First-principles data

Crystal, Symmetry, measured, Functional, Average volume per atom [Å³/atom]
Mg31 O40 Ru1 Zn8, Cmmm, -, DFT-r2SCAN, 9.4
Cu1 Hf3 N3 Se2, R3̄m, -, DFT-r2SCAN, 15.0
Al1 Mn1 Si1, P4/nmm, -, DFT-r2SCAN, 13.9
Cs1 N2 Nb1, I4̄2d, -, DFT-r2SCAN, 21.2
Cu1 Li1 Se4 Y2, R3m, -, DFT-r2SCAN, 23.2
2H-CuScO2, P63/mmc, "volume 12.77 Å³/atom (50 K, diffraction)", r2SCAN+U, 12.8
As12 Hg13 In4 Se36, C2, -, r2SCAN+rVV10, 30.0
Ca1 Li4 O12 W3, P2/c, -, DFT-r2SCAN, 10.8
NiAs-type NiBi, P63/mmc, -, DFT-r2SCAN, 19.2
As1 Au1 Ba4 S3, P6₃/mmc, -, DFT-r2SCAN, 31.3
B4 C8 Mo3 Nb4 Ta5, Amm2, -, DFT-r2SCAN, 11.0
O2 Pb1, Pbca, O2 Pb1 (P42/mnm): volume 13.88 Å³/atom (diffraction), DFT-r2SCAN, 13.3